First-principles data

Task: estimate the rVV10 result for a two-dimensional structure of Ga2TeSe (space group R3m) (1 layer) (remark: doubtful).
Answer: electron affinity (EA) 4.23 eV

Q: What does PBE+D3 give for the (100) PbMgO2 surface (space group P4/nmm) (9.6 Å film)?
A: The electron affinity (EA) is 3.42 eV.

Q: What does DFT-LDA give for CuIn4 (space group Ccce) (remark: doubtful: it includes the strain energy of another functional's geometry)?
A: The ΔEf is 0.00 eV per atom.

Task: estimate the DFT-LDA result for the (101) surface of Zr2Ir (space group I4/mcm) (4.3 Å film).
Answer: near-Fermi-level density of states (DOS, window half-width ≈ 0.2 eV) 1.319 states/eV per atom

Task: estimate the GGA-PBEsol result for the (100) Si3CGe2 surface (space group Imm2) (7.2 Å film).
Answer: γ_surf 1.15 J/m²

Task: estimate the PBEsol+U result for CrF3 (space group R-3c).
Answer: calculated largest gap near EF 2.833 eV and calculated HOMO-LUMO gap 2.833 eV

Task: estimate the GGA-PBEsol result for the (010) surface of MgZnO2 (space group C2/m) (4.5 Å film).
Answer: IP 4.46 eV

Q: What does r²SCAN+rVV10 give for GeO2 (space group C222_1)?
A: The calculated E_gap is 4.22 eV.
Experimentally, GeO2 (rutile, P42/mnm) has a band gap of 4.68 eV.

Q: What does GGA-PBE give for an arsenic-for-tellurium substitution in CdHg3Te4 (space group P-43m) (12.5% As) (remark: doubtful)?
A: The total magnetization of the cell is 0.030 μB and the largest local spin magnetic moment μ_spin is 0.003 μB.

Q: What does r2SCAN meta-GGA give for Hg substituting for Al (site 2 of 2) in GaAlP2 (space group R3m) (1 in 8)?
A: The lattice parameter a is 3.867 Å, the c-axis lattice parameter is 38.17 Å, the ⟨dNN⟩ (dopant site, 4-fold coordination) is 2.517 Å and the per-atom volume change ΔV/V0 is 1.228 %.

Q: What does GGA-PBEsol give for the (001) surface of WGeSi (space group Cmcm) (4.6 Å film)?
A: The ⟨dNN⟩ is 2.562 Å, the slab thickness between the outermost nuclei is 3.200 Å and the separation of the closest pair of atoms is 2.527 Å.

Q: What does SevenNet-0 (machine-learned potential) give for In2TeS (space group Pmn2_1)?
A: The V/N is 28.7 Å³/atom.

Q: What does r2SCAN meta-GGA give for the (100) surface of HfWO4 (space group Pmn21) (9.1 Å film) (remark: doubtful: the cells may differ in a second way, such as a distortion that only some of them made, so their differences needn't come from the stated change)?
A: The γ_surf is 1.13 J/m².

Task: estimate the GGA-PBE result for Hf3AlN (space group Cmcm).
Answer: V/N 16.8 Å³/atom

Q: What does DFT-LDA give for CSi3 (space group P3m1) (remark: doubtful)?
A: The near-Fermi-level density of states (DOS, window half-width ≈ 0.4 eV) is 0.142 states/eV per atom.

Q: What does GGA-PBEsol give for Cu2InGaO4 (space group P-3m1)?
A: The V/N is 12.3 Å³/atom.

Task: estimate the LAK result for the (110) chalcopyrite AgInSe2 surface (6.6 Å film) (remark: doubtful: it includes the strain energy of another functional's geometry).
Answer: γ_surf 0.40 J/m²

Task: estimate the GFN1-xTB (tight binding) result for Co2Ni2GeSi3 (space group Pm).
Answer: ΘD (elastic) 417.5 K

Task: estimate the GGA-PBEsol result for an arsenic-for-selenium substitution (site 1 of 2) in Cd5S3Se2 (space group Cm) (1 in 6) (remark: doubtful: the moment doesn't fit the electron count, so bands are partly filled on this k-mesh).
Answer: calculated largest gap near EF 0.202 eV and calculated HOMO-LUMO gap 0.000 eV

Q: What does RPBE give for the (010) PtNiGe2 surface (space group Pmn2_1) (5.6 Å film)?
A: The E_vac − EF is 4.34 eV.

Task: estimate the PBE+D3(BJ) result for a two-dimensional structure of In2GaSe2S (space group Cm) (1 layer).
Answer: energy of cleavage 0.29 J/m²

Task: estimate the SCAN result for a neutral missing indium atom (site 2 of 4) in In4AlAs5 (space group Cm) (30-atom cell) (remark: doubtful).
Answer: total magnetization of the cell 0.977 μB

Q: What does GGA-PBE give for the (0001) Ni3S2 surface (space group R32) (7.1 Å film)?
A: The ⟨dNN⟩ is 2.215 Å, the slab thickness between the outermost nuclei is 6.156 Å and the separation of the closest pair of atoms is 2.178 Å.

Task: estimate the r²SCAN+rVV10 result for YNbO4 (space group P2_1).
Answer: ΔEf -3.42 eV per atom

Q: What does PBE+D3 give for a neutral missing arsenic atom in Zn2SiGeAs4 (space group I-4) (40-atom cell, from the pure elements) (remark: doubtful: it includes the strain energy of another functional's geometry)?
A: The energy of formation is 2.13 eV.

Task: estimate the DFT-LDA result for the (100) surface of In5As3Sb2 (space group Imm2) (6.8 Å film) (remark: doubtful: it includes the strain energy of another functional's geometry).
Answer: γ_surf 0.61 J/m²

Task: estimate the GGA-PBE result for fluorite-type LuH2 (space group Fm-3m).
Answer: V/N 10.5 Å³/atom
Measurements on it find a volume of 10.62 Å³/atom (diffraction).

Q: What does PBEsol+D3(BJ) give for a two-dimensional structure of Al4TeSeSO (remark: doubtful)?
A: The electron affinity (EA) is 4.27 eV.

Q: What does GGA-PBE give for HfSn2GeO8 (space group Pm)?
A: The lattice parameter a is 4.746 Å, the cell length b is 3.166 Å and the c-axis lattice parameter is 9.524 Å.

Task: estimate the r2SCAN meta-GGA result for ZrSnS4 (space group P-3m1).
Answer: calculated largest gap near EF 1.241 eV and calculated HOMO-LUMO gap 1.241 eV

Q: What does r2SCAN meta-GGA give for the neutral hydrogen interstitial in Os (space group P6_3/mmc) (36-atom cell)?
A: The maximum change in position of a host atom is 0.037 Å.

Q: What does GGA-PBE give for the (10-11) surface of GeSb2Te4 (space group R-3m) (11.0 Å film)?
A: The γ_surf is 0.27 J/m².